DFT results

aqueous cleavage of the Zn-O bond of Zn(OH)(H2O)2-OGa(OH)2(H2O) (a cluster model of an oxide of In, Ga, Zn or Sn, such as IGZO or ITO) by F⁻, 3 extra explicit H2O, [etchant] = 1 M, incoming ligand coordinates to the metal first by r2SCAN-D4/SMD//B3LYP-D4 (remark: this method missed its lab check; includes the metal's uptake of water; the metal may hold too few waters; forms with a further bridge, which can be much lower, were left out) => complexation free energy at 25 °C (reactant complex minus separated reactants) -4.2 kJ mol⁻¹, Gibbs free energy of the first transition state (Zn-F bond formation) relative to the separated reactants at 25 °C 12.7 kJ mol⁻¹, intermediate free energy referenced to the free reactants (bond not yet broken, entering group other than water bonded to the metal, 25 °C) -12.8 kJ mol⁻¹, relative free energy of TS2 at 25 °C (Zn-O cleavage, separated reactants taken as zero) 15.3 kJ mol⁻¹, free energy of the product complex with respect to the isolated reactants at 25 °C 3.2 kJ mol⁻¹
gaseous Ni(MeCp)⁺, triplet, cation of: (methylcyclopentadienyl)nickel by B2GP-PLYP-D3(BJ)//ωB97X-D3(BJ) (remark: the singlet is spin-contaminated, so the true gap is probably about twice this; a ground state's spin is unsure) => singlet energy relative to the triplet (without ZPE) -0.11 eV
adsorbed atomic Br on Al/Sc-terminated, (111)-oriented Al3Sc predosed with N to a coverage of 12.1 × 10¹⁴ atoms/cm², surface cell area 1.16 nm² by r2SCAN+rVV10//rev-vdW-DF2 (remark: the same calculation in rev-vdW-DF2 missed its lab check on clean surfaces; the surface itself rearranges; the layer rearranges into a lower form than its reference; an adsorbed state may be short-lived; the layer has a lower arrangement that the search missed; may include a further rebuilding of the surface) => adsorption energy (negative values indicate binding) -4.32 eV, ΔE_ads relative to the clean surface (positive = weaker adsorption) -0.70 eV
C54 TiSi2 in Fddd by rev-vdW-DF2 => average volume per atom 14 A^3/atom; vs lab value: volume = 14.14 Å³/atom (diffraction)
two-atom system of uncharged N and Se in free space, lowest electronic state found, classical scattering, repulsive part of the potential, vs. center-of-mass energy by scalar-relativistic ωB97M-V (remark: not checked against measurements) => elastic momentum-transfer cross section Q_m at 100 eV 2.46 Å², elastic momentum-transfer cross section Q_m at 300 eV 1.42 Å², elastic momentum-transfer cross section Q_m at 1000 eV 0.649 Å², elastic momentum-transfer cross section Q_m at 3000 eV 0.284 Å²
a-In–Ga–Zn–O with cation ratio In:Ga:Zn = 1:1:4, Zn atom (bonded to 4 O and 1 H; to 4 O without the defect; 1.79 Å from the defect) at an O vacancy holding two H (charge +2; as one H on metal and a hydroxyl; the missing O was bonded to 4 Zn; nearest metals Zn at 2.0 Å, Zn at 2.3 Å, Zn at 2.3 Å, Zn at 2.3 Å and Zn at 3.5 Å) by r²SCAN (remark: not checked against measurements; a learned potential made the glass; without the cell's charged background, about 0.2 eV higher per unit of positive charge; with the core hole its sign may differ) => Zn 1s XPS binding energy shift (initial-state approximation) referenced to the mean of all Zn sites in the defect-free film 0.76 eV, initial-state ΔBE(Zn 1s) vs. the same atom without the defect 0.49 eV
a-In–Ga–Zn–O with cation ratio In:Ga:Zn = 1:2:1, Ga atom (bonded to 4 O; 3.66 Å from the defect) at interstitial H (charge +1; as a hydroxyl; nearest metals Ga at 2.3 Å, Zn at 2.4 Å, Ga at 2.5 Å, Zn at 2.7 Å and Ga at 2.9 Å) by HSE06 on r2SCAN geometries (remark: such values missed their lab check; a learned potential made the glass) => ⁷¹Ga quadrupolar coupling constant C_Q 25.0 MHz
amorphous Al2O3 surface with an OH density of 7.2 nm⁻², full inhibitor layer of acetylacetone (enol) (bound by Hacac + OH* → C5H7O2* + H2O), 1.11 nm² supercell, coverage of 3.6 molecules/nm² by ωB97M-V//r2SCAN+rVV10 (remark: r2SCAN+rVV10 missed its lab check on layers' densities and losses; one patch of a glass that a learned potential made; the slab has a lower form) => mean reaction energy per molecule -0.45 eV, energy change on re-adsorption of the most loosely bound inhibitor molecule -0.10 eV
Pd at the coincidence-lattice interface between Cu(111) and Si-terminated 3C-SiC(111), one solute per 0.72 nm² of interface, lattice-matched at 13:9 surface cells with a 13.9° twist, mismatch strain of -1.4% and -1.4% taken up by SiC by r²SCAN (remark: this method missed its lab check; an idealized interface, with no sites tried inside the SiC; the conductor would break within itself first; includes a transfer of charge that parted faces wouldn't have) => Rice-Wang ΔW_sep per solute, solute retained on the cleaved SiC surface (< 0 embrittling) -0.20 eV, ΔW_sep (solute on the SiC fracture surface) -0.04 J/m2
O-deficient, Ca-doped monoclinic Hf0.25Zr0.75O2 (P21/c), 3.12% of cation sites holding Ca and 1.56% of O sites empty for charge neutrality, unstressed, disorder represented by a single Zr24Hf7CaO63 quasirandom cell by r2SCAN+rVV10 => mean atomic charge of Ca from Bader analysis 1.57 e, mean atomic charge of Zr from Bader analysis 2.68 e, mean atomic charge of Hf from Bader analysis 2.72 e, mean atomic charge of O from Bader analysis -1.35 e
vanadium on Hf's site in free-standing monolayer 1T-HfS2 by rev-vdW-DF2 (remark: a lower bound, as the guest's own compounds aren't counted; not checked against measurements) => E^f(q = 0) at the Hf-rich limit, V chemical potential set by bulk bcc V 2.90 eV, E^f(q = 0) at the S-rich limit, V chemical potential set by bulk bcc V -1.82 eV
gaseous WOS, name: oxosulfidotungsten by ωB97M-V//ωB97X-D3(BJ) (remark: not checked against measurements) => VDE of the anion 2.78 eV
gaseous SbHBr2⁻, doublet, anion of: dibromohydridoantimony by ωB97X-D3(BJ) => interatomic distance d(Sb-H) 1.698 Å, distance from central Sb to ligand Br 2.752 Å, θ(Br–Sb–Br) 170 degrees, ∠Br–Sb–H 85 degrees
clean Cu(111), reaction Ru(EtCp)2 → C14H17Ru* + H* (by C-H scission; Ru(EtCp)2 = bis(ethylcyclopentadienyl)ruthenium) at a full inhibitor layer of aniline (bound by aniline → C6H6N* + ½ H2; 5.4 per nm²), less one molecule per cell,, in-plane cell area 1.48 nm², pressure of the gas 10 Pa by transition-state theory on optB88-vdW//r2SCAN+rVV10 (remark: not checked against measurements; with estimated vibrations) => Arrhenius activation energy of the surface reaction starting from the adsorbed state at 250 °C 2.29 eV, base-10 logarithm of the unimolecular rate constant from the adsorbed state in s⁻¹ at 250 °C -8.2, log10 of the reverse rate constant in s⁻¹ at 250 °C 9.7, log10 of the reactive uptake coefficient at 250 °C -18.9
polar Pca2₁ phase of ZrO2 with 3.12 cat.% Gd and F on 1.56% of anion sites, fully relaxed, one Zr31GdO63F SQS, uniform shift-across (SA) switching path through Pbcm, O passing through the cation planes by LDA (remark: not checked against measurements) => ferroelectric switching barrier 129.8 meV per formula unit, energy of the switched state referenced to the as-built state, dopants staying on the same sites -0.1 meV per formula unit, ferroelectric polarization P_s along c, half of the total reversal 2P_s 65.3 μC/cm²
clean Ru(0001), TiCl4 adsorbed on a full inhibitor layer of aniline (bound by aniline → C6H6N* + ½ H2; 1.9 per nm²), 1.57 nm² supercell by r2SCAN+rVV10 (remark: not checked against measurements) => non-dissociative adsorption energy (negative if bound) -2.79 eV
anion dissociation (AsOCl2⁻ → AsCl2⁻ + O, gas phase) by ωB97M-V//ωB97X-D3(BJ) (remark: not checked against measurements; a ground state's spin is unsure) => ΔE_diss(0 K) 5.68 eV
the gas-phase dissociative electron attachment e⁻ + IrF2(OH) → IrF2⁻ + OH by B2GP-PLYP-D3(BJ)//ωB97X-D3(BJ) (remark: not checked against measurements) => thermodynamic energy threshold E_thr at 0 K -0.12 eV
low quartz (SiO2), interstitial Na diffusion, path: the lowest for long-range travel along one line, charge +1 by HSE06 (remark: not checked against measurements) => diffusion energy barrier 0.05 eV, pressure derivative of the migration barrier, dE_m/dP 1.0 Å3, dE_m/dε for in-plane biaxial strain, (001) plane (ε > 0 in tension) -3 meV/%, (∂E_m/∂ε)_min over orientations, uniaxial stress along [100], tension positive -25 meV/%, upper limit over orientations of the slope of hopping barrier versus tensile strain, uniaxial loading along [100] 11 meV/%
CH2CHC adsorbate on Ni-terminated δ-Ni2Si(100) (lattice axes b < a < c) by rev-vdW-DF2 => shortest C–Ni bond length between adsorbate and surface 1.87 Å, shortest C–Si bond length between adsorbate and surface 1.90 Å, longest C–C bond in the adsorbed species 1.43 Å, largest C-H bond length inside the adsorbate 1.10 Å
gas-phase ion-pair formation e⁻ + disilazane → NSi2H6⁺ (rearranged) + H⁻ + e⁻ by r2SCAN-D4//ωB97X-D3(BJ) (remark: not checked against measurements) => thermodynamic energy threshold E_thr at 0 K 9.76 eV
surface reaction CH3C(C)CH2_ads → CH3C(C)CH_ads + H_ads on single-crystal Rh(111) by RPBE//rev-vdW-DF2 => activation energy (E_a) relative to the adsorbed reactant state 0.61 eV
single V atom on freestanding 1H-phase NbS2 monolayer with two S vacancies on opposite faces at nearest sites by r2SCAN+rVV10 on rev-vdW-DF2 geometries (remark: this method missed its lab check; noisy, as this method makes the sheet falsely magnetic; a lower state that displaces an atom of the sheet isn't counted; a site away from the opening is lower) => E_bind at the most favourable binding site, free-atom reference, positive when bound 4.76 eV, ΔE at the most stable site, relative to an adatom on the defect-free sheet 0.12 eV
gas-phase dissociation Co(CO)(NO)(CNMe) → Co(CO)(NO) + CNMe, CNMe: methyl isocyanide by PBE0-D3(BJ)//ωB97X-D3(BJ) (remark: not checked against measurements) => bond dissociation energy D_0 1.65 eV
porous organosilicate glass (SiCOH) with two methyl groups to three Si (modelled as Si27C18O45H54), reaction Si-O + NH3 → Si-NH2 + H-O of one molecule with one Si-O bond, at one 1.64 Å bond picked for a low transition state, with the attacked Si bonded to 3 O and 1 C, and the leaving O to 2 Si at an angle of 131° to the bond by PBE0-D3(BJ) on r2SCAN+rVV10 geometries (remark: not checked against measurements; the glass is a bond-switching model) => encounter complex energy relative to the infinitely separated molecule and glass -0.31 eV
Ga⁻ production from gas-phase GaF by electron attachment with F atom loss by ωB97M-V//ωB97X-D3(BJ) (remark: not checked against measurements; an atom's spin-orbit lowering may be too small) => thermodynamic energy threshold E_thr at 0 K 5.79 eV
amorphous Ga-Zn oxide (Ga:Zn = 1:5), Zn atom (bonded to 3 O; to 4 O without the defect; 2.42 Å from the defect) at an O vacancy (charge +2; the missing O was bonded to 1 Ga and 3 Zn; nearest metals Zn at 2.3 Å, Zn at 2.4 Å, Ga at 2.7 Å, Zn at 2.7 Å and Zn at 3.2 Å) by r²SCAN (remark: not checked against measurements; a learned potential made the glass; without the cell's charged background, about 0.2 eV higher per unit of positive charge; with the core hole its sign may differ) => Zn 1s XPS binding energy shift (initial-state approximation) referenced to the mean of all Zn sites in the defect-free film 0.96 eV, initial-state ΔBE(Zn 1s) vs. the same atom without the defect 0.36 eV
biaxially strained H-covered Si(001)-(2×1), ε = +3.0%, reaction SiCl2(g) + H* → SiHCl2* (insertion in a surface bond) at a surface Si atom, 2.51 nm² surface cell by transition-state theory on RPBE//r2SCAN+rVV10 (remark: not checked against measurements) => log10(rate/s⁻¹) per free site from the gas at 1 Torr, 400 °C -4.3, log10(rate/s⁻¹) per free site from the gas at 1 Torr, 600 °C -2.9, log10(rate/s⁻¹) per free site from the gas at 1 Torr, 800 °C -2.0, log10(rate/s⁻¹) per free site from the gas at 1 Torr, 1000 °C -1.4
clean Mo(110), reaction GaMe3 → C3H8Ga* + H* (by C-H scission; GaMe3 = trimethylgallium) at a full inhibitor layer of aniline (bound by aniline → C6H6N* + ½ H2; 2.6 per nm²), 1.54 nm² supercell by r2SCAN+rVV10 (remark: the inhibitors move aside, over an unknown barrier) => Bader atomic charge of the C atom taking part in the reaction, at the transition state -0.69 e, Bader atomic charge of the H atom taking part in the reaction, at the transition state -0.09 e
LaAlO3 (amorphous), reaction La-O + HF → La-F + H-O of one molecule with one La-O bond, single typical site, bond length 2.59 Å, first shell of target La: 7 O, of leaving O: 1 Al and 3 La, angles to the bond at O: 92°, 99°, 102° by r2SCAN+rVV10 (remark: this method missed its lab check on reaction energies; a learned potential made the glass; other bonds change too; the search is unsure in glasses with a metal; the molecule falls apart with no barrier) => reaction free energy ΔG (T = 25 °C, p = 1 bar for each gas) -0.15 eV, reaction free energy ΔG (T = 400 °C, p = 1 bar for each gas) 0.44 eV, reaction free energy ΔG (T = 900 °C, p = 1 bar for each gas) 1.19 eV
amorphous In-Ga oxide (In:Ga = 1:1), O atom (neighbours Ga at 1.81 Å (which has 5 O), In at 2.06 Å (5 O), In at 2.10 Å (5 O); 2.47 Å from the defect) at interstitial H (charge -1; as H on metal; nearest metals Ga at 1.7 Å, In at 2.0 Å, Ga at 3.3 Å, In at 3.3 Å and In at 3.4 Å) by LAK ΔSCF on r2SCAN geometries (remark: not checked against measurements; a learned potential made the glass; usually not the lowest form at this charge; without the cell's charged background, about 0.2 eV higher per unit of positive charge) => O 1s core-level binding energy shift relative to the O average in the defect-free film -0.70 eV
substitutional Al on the Ni site at the 52.2° Σ75 (3 -4 0)/(2 -11 10) asymmetric grain boundary in CsCl-type NiAl, lowest-energy configuration found, 1.63 antisites/nm² by LAK + Landauer transport (remark: the same calculation in r2SCAN missed its lab check on pure metals' clean boundaries; includes any change in the boundary's own structure; a lower structure may exist; may not be converged) => Δγ_GB (specific resistance change from the clean GB) -0.010 fΩ m²